Computed values

Task: estimate the DFT (r2SCAN) result for cubic HfSc3N4 [Pm-3m] (remark: without LO-TO splitting).
Answer: highest zone-center phonon frequency 549 cm-1

Q: What does DFT (PBEsol) give for tetragonal BaSrIrO4 [I4mm] (under biaxial strain of -2% in the (001) plane)?
A: The density of states within about 0.2 eV of the Fermi level is 0.502 states/eV per atom, the energy relative to the unstrained cell is 13.17 meV/atom and the mean in-plane stress, positive in tension is -7.589 GPa.

Q: What does PET-OMAD-S (machine-learned potential) give for orthorhombic Na2O [Pnma] (uniaxial strain ∥ [100]: +2%)?
A: The volume is 13.4 Å³/atom.
As measured, unstrained Na2O (Fm-3m) has a volume of 14.25 Å³/atom (diffraction).

Task: estimate the DFT (PBE) result for tetragonal BaSnO2S [P4/mmm] (remark: doubtful).
Answer: density of states within about 0.2 eV of the Fermi level 0.096 states/eV per atom

Q: What does PET-OMAD-S (machine-learned potential) give for PbHgSeTe [R3m] (at 1 GPa)?
A: The volume is 27.1 Å³/atom.

Q: What does PBE0@PBE give for rhombohedral InAlO3 [R3c] (under biaxial strain of +3% in the (0001) plane)?
A: The calculated smallest direct gap is 4.155 eV.

Task: estimate the CHGNet 0.3.0 (machine-learned potential) result for fluorite-type CoSi2 [Fm-3m].
Answer: lowest optical phonon at the zone centre (negative if imaginary) 56.72 cm⁻¹

Q: What does AM05+U give for cubic ErGa3 [Pm-3m] (under 5 GPa)?
A: The density of states within about 0.2 eV of the Fermi level is 0.407 states/eV per atom, the mean Fermi velocity is 7.134 10⁵ m/s, the spin polarisation near the Fermi level is -11.39 % and the largest spin moment on one atom is 2.969 μB.

Task: estimate the DFT (r2SCAN) result for wurtzite InSb [P6_3mc] (remark: doubtful: the gap is so narrow that the bands may be crossed or inverted).
Answer: calculated smallest direct gap 0.053 eV
When InSb (zincblende, F-43m) is measured, the band gap is 0.18 eV (298 K).

Task: estimate the DFT (PBEsol) result for A15 V3Ge [Pm-3n] (using the V3Si cell parameters).
Answer: density of states within about 0.2 eV of the Fermi level 1.491 states/eV per atom and largest spin moment on one atom 0.001 μB

Q: What does MACE-MPA-0 (machine-learned potential) give for tetragonal LaTiAl2O6 [P4/mmm]?
A: The bulk modulus is 192 GPa.

Task: estimate the r²SCAN+D3(BJ)-ATM+SOC result for cubic Zr4CN3 [Pm-3m] ((001)-plane biaxial strain: +2.4%, cell clamped out of plane).
Answer: calculated band gap 0.00 eV

Task: estimate the MACE-MPA-0 (machine-learned potential) result for rhombohedral Mg4Zn3O7 [R-3m] (uniaxial strain ∥ [0001]: +1.5%).
Answer: energy relative to the unstrained cell 1.848 meV/atom and uniaxial stress, positive in tension 4.018 GPa

Task: estimate the HSE06@PBE result for high quartz (SiO2) (under biaxial strain of +1.5% in the (10-10) plane).
Answer: calculated band gap 7.27 eV
In experiments on unstrained SiO2 (amorphous, fused silica), the band gap is 9.0 eV (298 K).

Q: What does PBE+U give for BaCu3Mn4O12 [Im-3]?
A: The largest spin moment on one atom is 3.810 μB.

Task: estimate the DFT (r2SCAN) result for Fe2SeTe [P-6m2] (+3% uniaxial strain along [1-100]).
Answer: net magnetic moment 1.20 μB/atom

Q: What does DFT (PBE) give for monoclinic ScZrMn12P7 [Pm]?
A: The largest spin moment on one atom is 2.520 μB.

Q: What does DFT-LDA give for δ-TiN (uniaxial strain ∥ [001]: -2%) (remark: without LO-TO splitting)?
A: The highest zone-center phonon frequency is 618 cm-1.

Q: What does DFT (PBEsol) give for cubic Ga4SbP3 [P-43m]?
A: The bulk modulus is 74 GPa.

Q: What does DFT-LDA give for hexagonal YZn5 [P6/mmm]?
A: The formation energy is -0.34 eV/atom.

Task: estimate the DFT (PBE) result for CoPt2PdSi4 [Pm] (+2% biaxial strain in the (100) plane).
Answer: density of states within about 0.2 eV of the Fermi level 0.325 states/eV per atom, energy relative to the unstrained cell 9.778 meV/atom and mean in-plane stress, positive in tension 5.415 GPa

Task: estimate the DFT (PBE) result for α-CuInSe2 (uniaxial strain ∥ [001]: -1%) (remark: doubtful).
Answer: uniaxial stress, positive in tension -0.486 GPa

Task: estimate the PET-OMat-S (machine-learned potential) result for wurtzite GaN [P6_3mc] (uniaxial strain ∥ [1-100]: +2%).
Answer: lowest optical phonon at the zone centre (negative if imaginary) 145.4 cm⁻¹

Task: estimate the DFT (PBE) result for cubic K2AgTlI6 [Fm-3m] (under 2 GPa).
Answer: volume 39.7 Å³/atom